DFT results

ZnAg$_2$SiSSe$_3$ in Cm was studied in PBEsol, where its wavenumber of the lowest-lying optical phonon at the Brillouin zone centre (negative if imaginary) equals 38.47 cm^-1.
Within PBEsol+D3, HgKF$_3$ in Pm$\bar{3}$m is found to have an average volume per atom of 17.9 Å^3/atom. Experimentally, HgKF3 (Cmmm) has a volume of 17.15 Å³/atom (diffraction).
AlMn$_5$Ti$_6$ in Immm was studied in SevenNet-0 (machine-learned potential), where its average volume per atom equals 13.7 Å^3/atom.
Within PBEsol, Cd5BeS3Se3 in P3m1 is found to have an electron effective mass m* of 0.11 m_e.
selenium trioxide in Cmcm (at 4 GPa) was studied in LDA (remark: doubtful: it relaxed to a cell whose proportions differ from the given one's by over 8%), where its average volume per atom equals 13.8 Å^3/atom. Measurements on SeO3 (P-421c) at ambient pressure find a volume of 15.32 Å³/atom (diffraction).
Ti$_6$C in P$\bar{3}$1m was studied in SOGGA, where its formation energy per atom equals -0.23 eV/atom.
AuSr$_2$AsO$_6$ in C2/m was studied in HSEsol, where its electron effective mass m* equals 2.86 m_e.
ordered In$_{2.5}$Ga$_{0.5}$Te$_4$ in I$\bar{4}$ (at 2 GPa) was studied in r²SCAN, where its volumetric strain equals -6.336 %.